trigonal ZrSnS4 [No. 164], vanadium replacing zirconium, on 1 of 4 sublattice sites by hybrid DFT (HSE06) → calculated widest gap near the Fermi level 0.789 eV, calculated gap between filled and empty levels 0.000 eV, net spin moment of the cell 1 μB, largest spin moment on one atom 1.409 μB
orthorhombic ordered AlP0.75As0.25 [No. 38], neutral aluminum antisite on the arsenic site (Al_As), relative to the pure elements, supercell of 32 atoms by MACE-MPA-0 (machine-learned potential) → formation energy 2.75 eV
orthorhombic RuNbO4 [No. 65] by DFT (PBEsol) → net magnetic moment 0.03 μB/atom
hexagonal NiMoP2 [No. 194], neutral nickel antisite on the molybdenum site (Ni_Mo), 32-atom simulation cell by DFT (PBE) → density of states within about 0.4 eV of the Fermi level 0.387 states/eV per atom
rhombohedral ordered Mg1.5Zn0.5SnO4 [No. 166] by r2SCAN+D3(BJ)-ATM → formation energy -2.30 eV/atom
tetragonal TiNbCN [No. 123] by PET-MAD-S 1.6 (machine-learned potential) → shear modulus (Hill average) 163.0 GPa, Young's modulus (Hill average) 402.5 GPa, elastic constant C11 451.0 GPa, elastic constant C12 193.1 GPa, elastic constant C13 100.1 GPa, elastic constant C33 586.7 GPa; vs experiment: TiNbCN (alloy, Fm-3m): Young's modulus 460 GPa (sound velocity)
rhombohedral GaAlO3 [No. 155], neutral hydrogen interstitial (H_i), 40-atom simulation cell by DFT (r2SCAN) → largest shift of a host atom 0.236 Å
hexagonal Cs3CuO [No. 194], nitrogen replacing oxygen (N_O), on 1 of 6 sublattice sites by WC (remark: doubtful) → net spin moment of the cell 1 μB
Fe5PtNi4 [Pmmm] by DFT (PBE) → longitudinal speed of sound in a polycrystal 5.562 km/s, transverse speed of sound in a polycrystal 2.960 km/s, elastic Debye temperature 431.0 K
GaSb, (10-10) film, about 11 Å thick by PBEsol+D3(BJ) → electron affinity 3.93 eV
rhombohedral iron palladium [No. 166] by SevenNet-l3i5 (machine-learned potential) → elastic constant C44 39.59 GPa
Au2AgSn [P-6m2] by DFT (LDA) (remark: without LO-TO splitting) → highest zone-center phonon frequency 159 cm-1
trigonal Ti3Mo3Al2C4 [No. 156], manganese replacing molybdenum (Mn_Mo) (site 1 of 3), dopant: Mn, 16.7% by DFT (PBE) → density of states within about 0.4 eV of the Fermi level 0.445 states/eV per atom, spin polarisation near the Fermi level -5.26 %, net spin moment of the cell 1.966 μB, largest spin moment on one atom 1.771 μB
tetragonal Cs2AgInBr2Cl4 [No. 139] by DFT (PBEsol) → bulk modulus 30 GPa
monoclinic TiIrSi2 [No. 11], (001) surface, 6.0 Å thick by r2SCAN+rVV10 (remark: doubtful: it includes the strain energy of another functional's geometry) → surface energy 2.23 J/m2
double perovskite Ba2ScNbO6 [Fm-3m], Hf substituting for Nb, 1 in 4 by DFT (PBE) (remark: doubtful) → net spin moment of the cell 0.005 μB, largest spin moment on one atom 0.000 μB